DFT results

Experiment gives SiO2 (amorphous) an electron affinity of 0.9 eV (300 K, approximate). We ran DFT-LDA on the rutile-type silicon(IV) oxide(100) surface (18.9 Å film) and found that its EA is 4.3 eV.
We ran GGA-PBEsol on orthorhombic HInO₂ (No. 31) (remark: doubtful: it includes the strain energy of another functional's geometry) and found that its formation enthalpy is -1.5 eV/atom.
When neutral interstitial H (Hᵢ) in wurtzite boron monoarsenide (No. 186) (36-atom cell) is calculated with GGA-PBEsol (remark: doubtful), the total spin moment ms of the cell is 0.195 Bohr magnetons and the highest spin magnetic moment among all atomic sites is 0.044 Bohr magnetons.
We ran GGA-PBEsol on trigonal Sc₃In₅BAl₃N₁₂ (No. 157) and found that its Debye temperature ΘD from the average sound velocity is 492.6 K.
When a neutral Ge monovacancy (VGe) (site 2 of 3) in trigonal ordered Sn₀.₅Ge₀.₅ (No. 156) (24-atom cell) is calculated with r2SCAN meta-GGA (remark: doubtful), the DOS within ~0.4 eV of EF is 0.291 states/eV per atom.
We ran r2SCAN meta-GGA on the tetragonal MgTe₃(100) surface (No. 113) (7.8 Å film) (remark: doubtful: the cells may differ in a second way, such as a distortion that only some of them made, so their differences needn't come from the stated change) and found that its computed direct band gap is 0.535 eV.
When a neutral Se vacancy (site 1 of 4) in W3MoSe8 (P-6m2) (36-atom cell) is calculated with PBE+D3(BJ), the average outward movement of the atoms coordinating the defect site is -0.077 Å and the maximum atomic displacement in the host lattice is 0.087 Å.
When Y2AlSc4N7 (C2/m) is calculated with GGA-PBE, the theoretical density is 4.725 g/cm³, the average distance from each atom to its closest neighbor is 2.232 Å, the lattice parameter a is 10.76 Å, the unit-cell parameter b is 3.239 Å, the lattice parameter c is 9.789 Å and the lattice parameter β (conventional cell) is 95.99 deg.
When the rhombohedral OsPt₄(10-11) surface (No. 166) (4.8 Å film) is calculated with GGA-PBEsol, the surface energy γ is 2.2 J/m².
We ran GGA-PBE on the half-Heusler LiInSn(110) surface (9.4 Å film) and found that its E_vac − EF is 3.4 eV.
When a freestanding sheet of rhombohedral Bi₂S₃ (bismuth sulphide) (No. 166) (3 layers) is calculated with rev-vdW-DF2, the E_vac − E_VBM is 6.2 eV.
When the (11-20) surface of SrCuP (P63/mmc) (8.3 Å film) is calculated with GGA-PBE, the surface energy γ is 0.9 J/m².
When orthorhombic K₂AgAs (No. 63) is calculated with GGA-PBEsol, the computed band gap is 1.0 eV.
When the rhombohedral ordered In₀.₄Ga₀.₄Al₀.₂P(11-20) surface (No. 160) (4.0 Å film) is calculated with DFT-LDA (remark: doubtful: it includes the strain energy of another functional's geometry), the surface energy γ is 0.7 J/m².
We ran GGA-PBEsol on the rhombohedral ordered Hg₀.₅Zn₀.₅S₀.₅Se₀.₅(11-20) surface (No. 160) (8.1 Å film) and found that its average distance from each atom to its closest neighbor is 2.362 Å, its distance between the top and bottom atomic planes of the slab is 6.640 Å and its minimum interatomic distance is 2.257 Å.
Experiment gives the (110) surface of GaAs (F-43m) an ionisation energy of 5.56 eV (single crystal, (110) face, cleaved surface, photoelectric yield). When the (110) surface plane of GaAs (gallium monoarsenide) (6.1 Å film) is calculated with SCAN, the E_vac − E_VBM is 5.2 eV.
We ran optB88-vdW on orthorhombic W₂MoSi₆ (No. 69) and found that its DOS within ~0.4 eV of EF is 0.132 states/eV per atom.
When the (0001) surface plane of Ru (elemental ruthenium) (8.5 Å film) is calculated with GGA-PBEsol, the surface energy γ is 3.0 J/m².
When the (010) surface plane of orthorhombic MoP₂ (molybdenum diphosphide) (No. 36) (22.3 Å film) is calculated with GGA-PBEsol, the DOS within ~0.2 eV of EF is 0.220 states/eV per atom.
When a neutral Sn-on-Pt antisite defect (SnPt) in trigonal SnPtSSe₃ (No. 156) (24-atom cell, from the pure elements) is calculated with PBE+D3(BJ), the defect formation enthalpy ΔHf is 0.0 eV.
When GaAl2N3 (Cm) is calculated with LAK (remark: doubtful: it includes the strain energy of another functional's geometry), the formation enthalpy is -1.3 eV/atom.
Experimentally, GaTe (C2/m) has an ionisation energy of 4.95 eV. We ran PBE+D3 on a freestanding sheet of monoclinic gallium monotelluride (2 layers) (remark: doubtful: the k-mesh, or the interpolation on it, may be too coarse) and found that its E_vac − E_VBM is 4.8 eV.
When a substitutional Al impurity at the Ti site (AlTi) (site 4 of 4) in monoclinic TiO₂ (titanium(IV) oxide) (No. 5) (12.5% Al) is calculated with GGA-PBE, the lattice parameter a is 8.738 Å, the unit-cell parameter b is 13.63 Å, the lattice parameter c is 5.595 Å, the mean dopant-site bond length (CN = 4) is 1.765 Å and the ΔV/V (per-atom volumes) is 0.622 %.
When a substitutional Cl impurity at the S site (ClS) in a sheet of MoS₂ (moly disulfide) (12.5% Cl) is calculated with MS2 (remark: doubtful: the moment doesn't fit the electron count, so bands are partly filled on this k-mesh), the total spin moment ms of the cell is 0.508 Bohr magnetons and the highest spin magnetic moment among all atomic sites is 0.170 Bohr magnetons.
We ran GGA-PBE on a (100) slab of ordered Ga₀.₅Al₀.₅N (about 10 Å thick ({11-20} on the underlying hexagonal axes)) and found that its lattice parameter a is 5.136 Å, its unit-cell parameter b is 5.495 Å, its average distance from each atom to its closest neighbor is 1.871 Å and its thickness t measured between outermost atomic centres is 8.040 Å.
We ran rVV10 on monoclinic Hf₂ZrS₂Se₄ (No. 8) and found that its min. optical phonon freq. at Γ (imag. as negative) is 52.16 1/cm.
We ran WC on the (110) surface of CsK (P4/mmm) (12.2 Å film) and found that its computed band gap is 0.0 eV.
When monoclinic ordered GaP₀.₅As₀.₅ (No. 8) is calculated with r2SCAN meta-GGA, the lattice parameter a is 13.03 Å, the unit-cell parameter b is 3.930 Å and the lattice parameter c is 6.807 Å.
We ran PW91 on the trigonal C₂Si(11-20) surface (No. 156) (8.8 Å film) (remark: doubtful: it includes the strain energy of another functional's geometry) and found that its surface energy γ is 2.0 J/m².
In the lab, bulk GeO2 (rutile, P42/mnm) shows a band gap of 4.68 eV (10 K, optical absorption). We ran HSE06@PBE on the (101) surface of rutile GeO2 (P42/mnm) (9.7 Å film) and found that its computed direct band gap is 3.294 eV.
We ran r2SCAN meta-GGA on a substitutional Sb impurity at the Ge site (SbGe) (next to 1 Ge and 3 Si) in trigonal ordered Ge₁.₅Si₁.₅C (No. 156) (1 in 12) and found that its DOS within ~0.4 eV of EF is 0.158 states/eV per atom.
We ran GGA-PBE on a neutral K-on-Ag antisite defect (KAg) in orthorhombic KLiAgI₃ (No. 25) (24-atom cell, from the pure elements) (remark: doubtful: it includes the strain energy of another functional's geometry) and found that its defect formation enthalpy ΔHf is -1.7 eV.